Computed values

According to HSE06, a (1 0 0) slab of Ti$_{2}$Co$_{2}$Cu (P4/mbm) (6.7 Å thick) has a WF of 3.6 eV.
In experiments on Zr5Ge3 (P63/mcm), a = 8.049, c = 5.613 Å (hexagonal Mn5Si3-type, powder, XRD Rietveld refinement). According to r²SCAN, Zr$_{5}$Ge$_{3}$ (P6$_{3}$/mcm) has an a of 8.080 angstrom and a lattice constant c of 5.619 angstrom.
At the PET-OMAD-S (machine-learned potential) level, a neutral missing Ir atom (VIr) (site 1 of 3) in La$_{2}$Ir$_{5}$B$_{4}$ (Fmmm) (pure-element reservoirs, 33-atom supercell) shows an E$_{form}$ of 2.9 eV.
At the GGA-PBEsol level, a (1 1 0) slab of Ta$_{3}$Pt$_{4}$ (I4/mmm) (11.9 Å thick) shows a WF of 4.9 eV.
At the r²SCAN level, a neutral Ag vacancy in CaAu10Ag2 (P-1) (26-atom cell) shows a N(E) within ~0.4 eV of E$_{F}$ of 0.247 states/eV per atom.
At the BEEF-vdW level, a neutral Pd vacancy (site 1 of 4) in Pd13Tl9 (P-3m1) (44-atom cell, Tl-rich) (remark: doubtful: it includes the strain energy of another functional's geometry) shows an E$_{form}$ of 0.7 eV.
At the WC level, MgCdSSe (P3m1) shows a calculated max. energy gap near E$_{F}$ of 1.558 eV and a calculated HOMO-LUMO energy gap ΔE$_{HL}$ of 1.558 eV.
At the r2SCAN+D3(BJ)-ATM level, Ag substituting for In in wurtzite InAs (P63mc) (1 in 18) (remark: doubtful) shows a substitution energy E$_{sub}$ of 2.2 eV.